Computed values

HSE predicts that CrRhPtPd (space group P4mm) has a magnetization M of 0.00 μB per atom.

GGA-PBEsol gives Zr$_4$Ir$_2$Co (space group R-3m) (at 4 GPa) a magnetization M of 0.12 μB per atom.

OFR2 predicts that HfMnAu$_6$ (space group C2/m) has a magnetization M of 0.55 μB per atom.

PBEsol+U predicts that GdPd$_2$Si$_2$ (space group I4/mmm) (-3% uniaxial strain along [001]) has a magnetization M of 1.43 μB per atom.

SCAN predicts that Pt$_5$NiZn$_4$ (space group P4/mmm) has a magnetization M of 0.14 μB per atom.

LDA gives Ba2CoOsO6 (space group P4/mmm) (P4/mmm order with 67% unlike pairs) a magnetization M of 0.37 μB per atom.

GGA-PBEsol predicts that Mn2Co4AlGe (space group P4/mmm) has a magnetization M of 1.13 μB per atom.

r²SCAN predicts that Eu2BiSb2 (space group Immm) has a magnetization M of 2.73 μB per atom.

GGA-PBEsol predicts that Co$_2$Ni$_3$Pt$_3$Al$_4$ (space group Pm) (at 5 GPa) has a magnetization M of 0.14 μB per atom.

PBEsol+SOC predicts that DyCu2Si2 (space group I4/mmm) (-1% uniaxial strain along [001]) has a magnetization M of 0.92 μB per atom.

GGA-PBEsol predicts that Ag$_8$Co (space group I4/mmm) (remark: not the ground state) has a magnetization M of 0.19 μB per atom.

GGA-PBEsol predicts that CeVO$_4$ (cerium vanadate) (space group C2/c) (on the lattice of CeNbO4) has a magnetization M of 0.17 μB per atom.

r²SCAN gives Ni$_4$Pd$_3$ (space group I4/mmm) a magnetization M of 0.56 μB per atom.

PBEsol+U gives hexagonal cesium nickel fluoride (space group P6$_3$/mmc) (spins alternating (0001) planes) a magnetization M of 0.00 μB per atom. Experiment gives CsNiF3 (phase not stated) a saturation moment per atom of 0.12 μB (4.2 K, not the form ordering near 2.7 K).

AM05 gives Mn$_2$Fe$_3$Pt$_2$Ni$_3$ (space group P4/mmm) (remark: doubtful) a magnetization M of 0.46 μB per atom.

GGA-PBEsol predicts that VPt$_3$ (space group Pm-3m) (+1% biaxial strain in the (001) plane) has a magnetization M of 0.31 μB per atom. When unstrained VPt3 (Pm-3m) is measured, the saturation moment per atom is 0.025 μB (4.2 K, high-field magnetization to 150 kOe).

GGA-PBEsol gives CoAl (cobalt aluminide) (space group R-3m) a magnetization M of 0.30 μB per atom.

HSE gives Fe5CoRh2 (space group P4/mmm) a magnetization M of 2.38 μB per atom.

GGA-PBEsol gives BaCrF$_6$ (space group R-3m) (spins alternating (10-11) planes) a magnetization M of 0.00 μB per atom.

r²SCAN predicts that BaIrPtO$_6$ (space group P312) (+0.5% biaxial strain in the (0001) plane) has a magnetization M of 0.33 μB per atom.

GGA-PBEsol gives MgVIr$_4$Ga$_2$ (space group P4/mmm) a magnetization M of 0.12 μB per atom.

GGA-PBEsol gives V4CrCN4 (space group I4mm) a magnetization M of 0.16 μB per atom.

HISS gives MnPt$_2$Co$_3$ (space group C2/m) (+1.5% uniaxial strain along [010]) a magnetization M of 1.84 μB per atom.

HSE gives InCrGaF$_6$ (space group C2) a magnetization M of 0.44 μB per atom.